Calculated properties

PBE run on AlGa3O6 [Cm] finished: calculated minimum direct energy gap = 2.578 eV [experiment: Al0.5Ga1.5O3 (alloy, monoclinic beta, C2/m): band gap 5.15 eV (film, XPS energy loss onset)]
MACE-MPA-0 (machine-learned potential) run on CdHgSeTe [R3m] finished: formation enthalpy = -0.38 eV per atom
PBEsol+D3 run on In5GaSe5S [P3m1], +3% uniaxial deformation along [1-100] finished: volume = 26.9 Å^3/atom
PBEsol run on rock-salt indium nitride [Fm-3m] (remark: without LO-TO splitting) finished: highest Γ-point phonon frequency = 277 1/cm [experiment: InN (F-43m): highest zone-centre phonon 457 cm⁻¹ (film, Raman scattering)]
PBEsol run on MgO, sheet finished: in-plane ⟨Y_2D⟩ = 181.4 N/m
PBE run on CsCl-type CsBr [Pm-3m] finished: average electronic part of the relative permittivity = 2.926, long-wavelength index of refraction (isotropic average) = 1.711, birefringence Δn (n_e − n_o) = 0.000 [experiment: electronic permittivity 2.78, refractive index 1.709 (at 500 nm, 300 K)]
PET-OMat-S (machine-learned potential) run on Cd2SSe [P-4m2] finished: volume = 28.0 Å^3/atom
PET-OMAD-S+D3(BJ) (machine-learned potential) run on Ga2AsSb [P-4m2], keeping the In2AsSb lattice finished: bulk modulus = 20 GPa
TASK run on Ga4PAs3 [P3m1], at 6 GPa finished: conduction-band effective mass = 0.19 m_e [experiment: GaP0.25As0.75 (alloy, F-43m): electron mass 0.15 m_e (5.7e+18 carriers per cm³, 300 K, n-type, reflectivity and Faraday rotation)]
PBEsol run on In3AlAs3P [R3m] finished: formation enthalpy = -0.25 eV per atom
PET-OMAD-S (machine-learned potential) run on AuCu3Sn4 [P-6m2] (remark: without LO-TO splitting) finished: highest Γ-point phonon frequency = 233 1/cm
r2SCAN run on spinel tricobalt tetrasulfide finished: electronic density of states near the Fermi level (within about 0.4 eV) = 0.639 states/eV per atom
r2SCAN run on B6N5As [Cm], external pressure of 4 GPa finished: volume = 7.0 Å^3/atom
PBEsol run on β-LiAsSe2 finished: formation enthalpy = -0.56 eV per atom
revTPSS run on CoPdSbAs [Pmm2] finished: electronic density of states near the Fermi level (within about 0.2 eV) = 0.592 states/eV per atom
PET-OMat-S (machine-learned potential) run on Sb2GaPAs2 [Imm2] (remark: without LO-TO splitting) finished: highest Γ-point phonon frequency = 298 1/cm
PBE run on Hf4CN3 [Pmmm] finished: electronic density of states near the Fermi level (within about 0.2 eV) = 0.285 states/eV per atom
PBE run on Hf2SnSiO8 [I-4m2] finished: calculated minimum direct energy gap = 3.357 eV
r2SCAN+rVV10 run on ZrGeSiO6 [P2] finished: calculated minimum direct energy gap = 5.157 eV
PBEsol run on ScCu2GaO4 [P-3m1], +0.8% uniaxial deformation along [0001] finished: average transverse strain = -0.286 %
PET-OMAD-S (machine-learned potential) run on GaAlP2 [P3m1], on the lattice of GaAlAs2 (remark: without LO-TO splitting) finished: highest Γ-point phonon frequency = 372 1/cm
RPBE run on Ag6BiSbSe6 [R3] finished: calculated minimum direct energy gap = 1.249 eV
PBE run on W2CrS6O3 [Cmmm] finished: total magnetic moment per atom = 0.22 μB/atom
SevenNet-0 (machine-learned potential) run on MgHg3S3Se [Pm], +2% biaxial strain in the (001) plane finished: E_strain = 4.058 meV atom⁻¹, average of the two in-plane principal stresses (tension taken as positive) = 1.226 GPa
HSE06@PBE run on LiBiO3 (lithium bismuthate) [R-3c] finished: calculated minimum direct energy gap = 1.702 eV [experiment: LiBiO3 (Pccn): optical gap 1.7 eV (diffuse reflectance)]
HSE06 run on CdCo3O4 [P3m1] finished: maximum local spin moment = 2.518 μB
PBEsol run on Mg3Sb2P4 [P-43m] finished: lowest Γ-point phonon frequency excluding acoustic modes (imaginary reported as negative) = 92.10 1/cm
MACE-MPA-0 (machine-learned potential) run on NbMoN2 [P3m1] finished: shear modulus (VRH average) = 21.40 GPa, polycrystalline Young's modulus (Hill) = 61.85 GPa, elastic constant C11 = 235.1 GPa, elastic constant C12 = 166.2 GPa, elastic constant C13 = 147.4 GPa, elastic constant C33 = 292.5 GPa
r2SCAN+rVV10 run on ZrTa2C3 [P2_1/m] finished: electronic density of states near the Fermi level (within about 0.4 eV) = 0.273 states/eV per atom
MS2 run on BiPb2NbO6 [Pmm2] (remark: doubtful) finished: reciprocal of the direction-averaged inverse hole effective mass = 1.534 m_e
rev-vdW-DF2 run on ZnPbO2 [P4mm], -1% uniaxial deformation along [100] finished: lattice constant c = 4.076 angstrom, density ρ = 7.723 g/cc, ⟨d_NN⟩ = 2.115 angstrom, min. O–1NN distance = 2.019 angstrom, maximum first-shell O–neighbour separation r_max = 2.048 angstrom, average transverse strain = 0.528 %
r2SCAN+rVV10 run on ZrTe2 [P-3m1] finished: formation enthalpy = -1.06 eV per atom [experiment: formation enthalpy -294.1 kJ/mol (powder, 298.15 K, fluorine combustion calorimetry)]